{"formula": "praseodymium tribromide", "sg": "P6_3/m", "xc": "PBEsol, Reuss's bound at 300 K", "Reuss lower bound on the bulk modulus at T = 300 K from GGA-PBEsol [GPa]": 28}
{"formula": "MgIn", "sg": "P4/mmm", "xc": "PBEsol, Reuss's bound at 300 K", "Reuss lower bound on the bulk modulus at T = 300 K from GGA-PBEsol [GPa]": 41}
{"formula": "dititanium carbide", "sg": "Fd-3m", "xc": "PBEsol, Reuss's bound at 300 K", "Reuss lower bound on the bulk modulus at T = 300 K from GGA-PBEsol [GPa]": 144.2}
{"formula": "LaTc2Si2B", "sg": "P4/mmm", "xc": "PBEsol, Reuss's bound at 300 K", "Reuss lower bound on the bulk modulus at T = 300 K from GGA-PBEsol [GPa]": 160.5}
{"formula": "NbGa3", "sg": "I4/mmm", "xc": "PBEsol, Reuss's bound at 300 K", "Reuss lower bound on the bulk modulus at T = 300 K from GGA-PBEsol [GPa]": 130.8}
{"formula": "BeSi2As2", "sg": "I-4m2", "xc": "PBEsol, Reuss's bound at 300 K", "Reuss lower bound on the bulk modulus at T = 300 K from GGA-PBEsol [GPa]": 83}
{"formula": "Zr3O", "sg": "P-31m", "xc": "PBEsol, Reuss's bound at 300 K", "Reuss lower bound on the bulk modulus at T = 300 K from GGA-PBEsol [GPa]": 138}
{"formula": "ThRhSi3", "sg": "I4mm", "xc": "PBEsol, Reuss's bound at 300 K", "Reuss lower bound on the bulk modulus at T = 300 K from GGA-PBEsol [GPa]": 141.1}
{"formula": "KTh2Te6", "sg": "Amm2", "xc": "PBEsol, Reuss's bound at 300 K", "Reuss lower bound on the bulk modulus at T = 300 K from GGA-PBEsol [GPa]": 25}
{"formula": "YRu4P12", "sg": "Im-3", "xc": "PBEsol, Reuss's bound at 300 K", "Reuss lower bound on the bulk modulus at T = 300 K from GGA-PBEsol [GPa]": 173.8, "measured": "bulk modulus = 183 GPa (filled skutterudite)"}
{"formula": "Zr3B4C", "sg": "R-3m", "xc": "PBEsol, Reuss's bound at 300 K", "Reuss lower bound on the bulk modulus at T = 300 K from GGA-PBEsol [GPa]": 236}
{"formula": "K2LaBrF4", "sg": "P4/mmm", "xc": "PBEsol, Reuss's bound at 300 K", "Reuss lower bound on the bulk modulus at T = 300 K from GGA-PBEsol [GPa]": 30}
{"formula": "Zr5Pb3Sb", "sg": "P6_3/mcm", "xc": "PBEsol, Reuss's bound at 300 K", "Reuss lower bound on the bulk modulus at T = 300 K from GGA-PBEsol [GPa]": 104}
{"formula": "Y4Rh9Ge5", "sg": "R-3m", "xc": "PBEsol, Reuss's bound at 300 K", "Reuss lower bound on the bulk modulus at T = 300 K from GGA-PBEsol [GPa]": 163.2}
{"formula": "K2LaClF4", "sg": "P4/mmm", "xc": "PBEsol, Reuss's bound at 300 K", "Reuss lower bound on the bulk modulus at T = 300 K from GGA-PBEsol [GPa]": 30}
{"formula": "cubic zirconium monoboride", "xc": "PBEsol, Reuss's bound at 300 K", "Reuss lower bound on the bulk modulus at T = 300 K from GGA-PBEsol [GPa]": 164.8}
{"formula": "BaPd4Ge12", "sg": "Im-3", "xc": "PBEsol, Reuss's bound at 300 K", "Reuss lower bound on the bulk modulus at T = 300 K from GGA-PBEsol [GPa]": 94.3}
{"formula": "molybdenum diphosphide", "sg": "C2/m", "xc": "PBEsol, Reuss's bound at 300 K", "Reuss lower bound on the bulk modulus at T = 300 K from GGA-PBEsol [GPa]": 186.4, "measured": "MoP2 (Cmc21): bulk modulus = 238 GPa (equation-of-state fit to compression data)"}
{"formula": "MgAl2S4", "sg": "I-42m", "xc": "PBEsol, Reuss's bound at 300 K", "Reuss lower bound on the bulk modulus at T = 300 K from GGA-PBEsol [GPa]": 41}
{"formula": "Sc2AlB6", "sg": "P6/mmm", "xc": "PBEsol, Reuss's bound at 300 K", "Reuss lower bound on the bulk modulus at T = 300 K from GGA-PBEsol [GPa]": 189.4}
{"formula": "CaAu2Si2", "sg": "I4/mmm", "xc": "PBEsol, Reuss's bound at 300 K", "Reuss lower bound on the bulk modulus at T = 300 K from GGA-PBEsol [GPa]": 98}
{"formula": "Tb2NiAsP", "sg": "P6_3/mmc", "xc": "PBEsol, Reuss's bound at 300 K", "Reuss lower bound on the bulk modulus at T = 300 K from GGA-PBEsol [GPa]": 108}
{"formula": "Pd3Tl2Se2", "sg": "R-3m", "xc": "PBEsol, Reuss's bound at 300 K", "Reuss lower bound on the bulk modulus at T = 300 K from GGA-PBEsol [GPa]": 58}
{"formula": "Mg3ZrHg5", "sg": "I4mm", "xc": "PBEsol, Reuss's bound at 300 K", "Reuss lower bound on the bulk modulus at T = 300 K from GGA-PBEsol [GPa]": 59.9}